{"compound": "CuMnO₂", "space_group": "No. 2", "system": "+1% (001) biaxial strain", "method": "DFT (r2SCAN)", "harmonic mean of the directional hole effective masses [mₑ]": 2.055, "largest on-site spin moment [Bohr magnetons]": 3.713, "strain energy [meV/atom]": 1.196, "average of the two in-plane principal stresses (tension taken as positive) [GPa]": 1.978, "experiment": "unstrained CuMnO2 (triclinic, magnetically ordered, P-1): ordered moment 3.05 μB (powder, for Mn, earlier neutron diffraction)"}
{"compound": "Sr2B2O5", "space_group": "Immm", "method": "mBEEF", "theoretical bandgap energy [eV]": 3.54}
{"compound": "NbPtS₂Se₂", "space_group": "No. 160", "system": "at p = 3 GPa", "method": "r²SCAN+rVV10", "electronic DOS in a window of about ±0.2 eV centered on the Fermi energy [states/eV per atom]": 0.481}
{"compound": "Cs₄CrSe₄", "space_group": "No. 121", "system": "in the unit cell of Cs₄CrTe₄", "method": "MGGAC", "largest on-site spin moment [Bohr magnetons]": 2.278}
{"compound": "Pb3Ge5", "space_group": "R3m", "method": "MACE-MPA-0 (machine-learned potential)", "G_Hill [GPa]": 6.39, "Hill-averaged Young's modulus [GPa]": 18.17, "C11 [GPa]": 61.43, "C12 [GPa]": 27.77, "C13 [GPa]": 28.28, "C33 [GPa]": 59.55}
{"compound": "ordered PbSi₀.₂₅Ge₀.₇₅", "space_group": "No. 25", "system": "in the unit cell of Sn₄SiGe₃", "method": "DFT-LDA", "theoretical bandgap energy [eV]": 0.00}
{"compound": "Pb4SnS5", "space_group": "R-3m", "system": "+2.25% shear strain between [11-20] and [1-100]", "method": "vdW-DF2", "theoretical bandgap energy [eV]": 0.30, "experiment": "unstrained Pb0.8Sn0.2S (alloy, Pnma): band gap 1.22 eV (295 K, diffuse reflectance)"}
{"compound": "Ti₃MoAl₂", "space_group": "No. 164", "method": "DFT-LDA", "remark": "doubtful: it includes the strain energy of another functional's geometry", "E_f [eV per atom]": -0.38}